RPBE run on NbMoS3Se [P3m1] finished: D(E) averaged from about 0.2 eV below to about 0.2 eV above E_F = 0.453 states/eV per atom
PBE run on MgZn3Se4 [Pmm2] finished: polycrystalline transverse sound velocity = 2.276 km s⁻¹, Debye temperature from elastic constants = 261.0 K
HSE06@PBE run on BaO [P4/nmm] finished: theoretical electronic band gap = 4.9 eV; vs experiment: BaO (Fm-3m): band gap 4.2 eV (single crystal)
MACE-MPA-0 (machine-learned potential) run on CuAl2B6 [R-3m] finished: elastic stiffness coefficient c44 = 15.93 GPa, Poisson's ratio (Hill) = 0.377
PBEsol run on CoNi2Fe3 [P3m1] finished: ΔH_f = 0.0 eV per atom
PBEsol run on MgCd2Te3 [P3m1], on the lattice of MgZn2Te3 finished: electron effective mass = 0.11 m0
r2SCAN run on NbSe2, two-dimensional (2D) nanosheet finished: lattice parameter a = 3.480 Å, average distance from each atom to its closest neighbor = 2.606 Å, out-of-plane distance between the outermost atoms = 3.320 Å, shortest center-to-vertex distance in the Se coordination polyhedron = 2.606 Å, maximum first-shell Se–neighbour separation r_max = 2.606 Å
PBE run on Sr2ZrTiO6 [P4/mmm] finished: lattice parameter a = 4.075 Å, lattice constant c = 8.081 Å, ρ_calc = 5.077 g/cm^3, average distance from each atom to its closest neighbor = 2.154 Å
PET-OMat-S (machine-learned potential) run on Ca2SnPI3 [P4/mmm] finished: bulk modulus K = 32 GPa
SevenNet-0 (machine-learned potential) run on Pr2CN2O2 [P-3m1] finished: mean atomic volume = 16 Å³ per atom
SevenNet-l3i5 (machine-learned potential) run on SnCdZnO3 [P3m1] finished: mean atomic volume = 16 Å³ per atom
PBE run on IrPt2PdSi4 [Pm] finished: mean atomic volume = 15 Å³ per atom
PW91 run on Ti2W2AlC3 [P3m1], +1.5% biaxial strain in the (0001) plane finished: D(E) averaged from about 0.4 eV below to about 0.4 eV above E_F = 0.304 states/eV per atom
HSE06@PBE run on Ga3AlAs4 [Cm], -1.5% biaxial strain in the (010) plane finished: theoretical electronic band gap = 1.4 eV; vs experiment: Ga0.75Al0.25As (alloy, F-43m): band gap 1.81 eV (film, 300 K, direct, reflectivity)
HSE06 run on zinc-blende ZnS [F-43m] finished: theoretical minimum direct band gap = 3.472 eV; vs experiment: band gap 3.66 eV (β)
SevenNet-l3i5 (machine-learned potential) run on YSc2AlN4 [Cm], -1% biaxial strain in the (001) plane finished: ΔE vs. the undeformed cell = 2.688 meV atom⁻¹, mean in-plane normal stress in the tension-positive convention = -3.635 GPa
MS2 run on HfZrPtP [P21/m] finished: D(E) averaged from about 0.2 eV below to about 0.2 eV above E_F = 0.451 states/eV per atom
LDA run on rutile-type IrO2, +2% uniaxial strain along [001], other dimensions held (remark: without LO-TO splitting) finished: highest optical phonon frequency at Γ = 767 cm-1; vs experiment: unstrained IrO2 (rutile, P42/mnm): highest zone-centre phonon 752 cm⁻¹ (A1g, highest of Raman-active modes only, Raman scattering)
SevenNet-l3i5 (machine-learned potential) run on SrCaFe2O6 [P4/mmm], -3% biaxial strain in the (100) plane finished: mean atomic volume = 11 Å³ per atom
r2SCAN run on Mg2ZnO3 [P-3m1], -1.5% uniaxial strain along [0001] finished: mean atomic volume = 9 Å³ per atom
PET-OMat-S (machine-learned potential) run on Ge5SnN8 [Pm] (remark: without LO-TO splitting) finished: highest optical phonon frequency at Γ = 893 cm-1
LDA run on NbW3Se8 [P-6m2] (remark: doubtful: it includes the strain energy of another functional's geometry) finished: ΔH_f = -0.7 eV per atom
PW91 run on Pb2AlTaO6 [Fm-3m] finished: hole eff. mass (directional harmonic avg.) = 0.449 m0
WC run on CsTlAs2F12 [P-1] finished: theoretical electronic band gap = 4.8 eV
PET-OMat-S (machine-learned potential) run on SnGeSTe [R3m] finished: elastic stiffness coefficient c44 = 23.22 GPa, Poisson's ratio (Hill) = 0.259, speed of sound (longitudinal, polycrystalline) = 3.147 km s⁻¹, polycrystalline transverse sound velocity = 1.794 km s⁻¹, Debye temperature from elastic constants = 197.5 K
PBE run on cubic K2PtI6 finished: mean atomic volume = 41 Å³ per atom; vs experiment: K2PtI6 (P4/mnc): volume 37.90 Å³/atom (diffraction)
PBE+D3(BJ) run on TiSnS2Se2 [P3m1] finished: lattice parameter a = 3.606 Å, lattice constant c = 11.74 Å, ρ_calc = 4.880 g/cm^3, average distance from each atom to its closest neighbor = 2.546 Å, shortest center-to-vertex distance in the S coordination polyhedron = 2.436 Å, maximum first-shell S–neighbour separation r_max = 2.569 Å
PBEsol run on SnSe, sheet, on the lattice of GeSe finished: electron affinity = 3.2 eV
WC run on double perovskite Ba2ScTaO6 [Fm-3m] finished: theoretical electronic band gap = 3.0 eV; vs experiment: band gap 4.66 eV (powder, diffuse reflectance)
PBE+U run on YMnTlO4 [P4/nmm] finished: ΔH_f = -2.4 eV per atom
PBEsol run on LaZn3Si2 [P6/mmm], on the lattice of LaAg3Si2 finished: average distance from each atom to its closest neighbor = 2.725 Å, mean distance d_avg of the 8 nearest atoms from the Zn site = 2.734 Å
PET-OMAD-S (machine-learned potential) run on Ga7AlSb2As6 [R3] finished: ΔH_f = -0.2 eV per atom